Calculated properties

tetragonal BaFe2SnO6 (P4/mmm, no. 123), at 1.5 GPa / LDA+U / computed band gap: 0.0 eV
orthorhombic GeSi7 (Pmm2, no. 25), at 2 GPa / GFN1-xTB (tight binding) / computed band gap: 0.3 eV
B2 RuTi / PBEsol+SOC / DOS near EF (about ±0.2 eV): 0.250 states/eV per atom / mean magnitude of the group velocity on the Fermi surface: 7.341 10⁵ m/s
L10 AlMn / PBE / total magnetic moment per atom: 1.2 μB per atom
trigonal PbHg2SSe2 (P-3m1, no. 164) / PBE / formation energy: -0.2 eV per atom
Sc2InN3 (P-3m1), +1.2% biaxial strain in the (0001) plane / PBE / frequency of the lowest Γ-point optical mode (negative values denote imaginary frequencies): 110.8 cm^-1
tetragonal Cu4WO4 (I4/mmm, no. 139) / LDA (remark: doubtful: the gap is so narrow that the bands may be inverted) / orientationally averaged effective hole mass (harmonic average): 0.166 m₀
tetragonal FePtNi2 (P4mm, no. 99) / MACE-MPA-0 (machine-learned potential) / formation energy: -0.1 eV per atom
tetragonal PbTiO3 (P4mm), +1.6% biaxial strain in the (001) plane / PBEsol / cell length a: 3.937 Å / cell length c: 4.048 Å / mass density: 8.022 g/cc / avg. NN distance rNN: 2.016 Å / shortest Ti nearest-neighbour distance: 1.787 Å / distance from titanium to the furthest atom in its first coordination sphere: 1.988 Å [experiment: unstrained PbTiO3 (perovskite, P4mm): density = 8.014 g/cm³ (from unit-cell volume); unstrained PbTiO3 (tetragonal perovskite, P4mm): a = 3.9 Å (ceramic, 300 K, powder XRD)]
rhombohedral In4GaP2Sb3 (R3m, no. 160) / PET-OMat-S (machine-learned potential) / bulk modulus B: 43 GPa
anatase TiO2, +1% uniaxial strain along [110] / PBE / frequency of the lowest Γ-point optical mode (negative values denote imaginary frequencies): 109.7 cm^-1 / average ε∞: 6.729 / orientationally averaged refractive index in the long-wavelength limit: 2.594 [experiment: unstrained TiO2 (anatase, I41/amd): electronic permittivity = 6.25 (single crystal, from square of refractive index), refractive index = 2.55 (in air)]
rutile SnO2 (P42/mnm), +1% biaxial strain in the (001) plane / PBE+D3(BJ) / atomic volume: 13 Å^3/atom [experiment: unstrained SnO2 (P42/mnm): volume = 11.91 Å³/atom (diffraction)]